AM05 predicts that Sn4Ge10SiC (Pm) has an E_form of 0.25 eV per atom.
PBE gives LiZn (Cmmm) a mean density of states in a window of roughly ±0.4 eV centred on EF of 0.308 states/eV per atom, a ħω_p (directional average) of 7.188 eV and a (ρλ)_avg over directions of 9.516 10⁻¹⁶ Ω m².
r2SCAN predicts that HfSnSiGeO8 (Cmm2) has a longitudinal wave speed cL in a polycrystal of 7.749 km s⁻¹, a vt (polycrystal) of 4.305 km s⁻¹ and a Debye temperature (elastic) of 654.0 K.
PBE gives a (100)-oriented ZrMoTe8 surface (P422) (slab thickness = 19.4 Å) a mean density of states in a window of roughly ±0.2 eV centred on EF of 0.580 states/eV per atom.
PBE gives a neutral Te vacancy (next to 1 Bi and 2 Sc) in a sheet of BiScSeTe2 (20-atom cell, from the pure elements) (remark: doubtful: it includes the strain energy of another functional's geometry) an E_f of 1.98 eV.
PBE gives a (110)-oriented B2 KCl surface (slab thickness = 13.6 Å) an E_vac − E_VBM of 5.57 eV. In the lab, KCl (Fm-3m) shows an ionisation energy of 8.72 eV (photoelectric threshold).
r2SCAN+rVV10 gives β-InSe a calculated max. energy gap near EF of 0.850 eV and a calculated energy of the lowest unoccupied state relative to the highest occupied state of 0.850 eV. When InSe (P63/mmc) is measured, the band gap is 1.34 eV (as the energy of the lowest free exciton, at 17 K, by optical absorption, on a single crystal).
PBEsol predicts that a film, in (100) orientation, of Mg4ZnO5 (~13 Å slab cut parallel to {211} of the cubic parent structure, with Cd occupying the outermost Mg sites) has a vacuum work function of 5.34 eV.
PET-OMat-S (machine-learned potential) predicts that a neutral Zn-on-S antisite in Zn2SSe (P-4m2) (32-atom cell, from the pure elements) has an E_f of 4.17 eV.
rev-vdW-DF2 gives TiMnIr2Br12 (C2) a mh* (harmonic average over directions) of 1.505 m₀, a maximum site-projected spin moment of 4.272 μB and an energy of mixing ΔE_mix (reference states: TiIrBr6 and MnIrBr6, both in space group C2/c) of -30.91 meV atom⁻¹.
PBE gives Pb_In (site 2 of 2) in In2GaAl2N5 (R3m) (substituted fraction x = 1/6) (remark: doubtful) a net spin magnetic moment per cell of 0.000 μB and a maximum site-projected spin moment of 0.000 μB.
LDA gives a 2D form of TlI (Cmcm) (number of layers: 2) an EA of 3.20 eV. In experiments on TlI (Cmcm), the electron affinity is 3 eV.
optB88-vdW predicts that a (010)-oriented Y2Sc3N5 surface (Immm) (slab thickness = 9.3 Å) has a calculated electronic band gap of 0.18 eV.
r2SCAN gives Cl_O in YAgO2 (P63/mmc) (substituted fraction x = 1/16) a net spin magnetic moment per cell of 0.998 μB and a maximum site-projected spin moment of 0.118 μB.
PBE+D3(BJ) predicts that the (001) surface of alpha-cristobalite GeO2 (P41212) (5.5 Å film) has a surface formation energy of 1.60 J/m^2.
PET-OMat-S (machine-learned potential) predicts that AgInS2 (C2/m) has an average volume per atom of 20.3 Å^3/atom. When AgInS2 (R-3m) is measured, the volume is 19.76 Å³/atom (diffraction).
r2SCAN gives Ni substituting for Li in LiInO2 (I41/amd) (under +1.2% of biaxial strain in the (001) plane, 25% Ni) (remark: doubtful: the moment doesn't fit the electron count, so bands are partly filled on this k-mesh) a net spin magnetic moment per cell of 1.338 μB and a maximum site-projected spin moment of 1.228 μB.
PBE gives a (11-20)-oriented BiSb surface (R3m) (slab thickness = 9.0 Å) a surface formation energy of 0.29 J/m^2.
r2SCAN+rVV10 gives a 2D form of CrSiTe3 (R-3) (number of layers: 2) an E_vac − E_VBM of 5.23 eV.
MACE-MPA-0 (machine-learned potential) predicts that a sheet of CrPI (R3m) (1 layer) (remark: doubtful: it includes the strain energy of another functional's geometry) has an E_form of 0.04 eV per atom.
PBEsol predicts that a (100)-oriented LaNi2Ge2 surface (I4/mmm) (slab thickness = 4.2 Å) has a vacuum work function of 3.95 eV.
HSE03 gives Na3Ag5Se4 (P-43m) a calculated electronic band gap of 0.47 eV.
r2SCAN gives a (100)-oriented TaPt3 surface (Pmmn) (slab thickness = 6.8 Å) a vacuum work function of 5.12 eV.
PBEsol gives Sr2ZrPbO6 (P4/mbm) an electron effective mass m* of 0.32 m₀.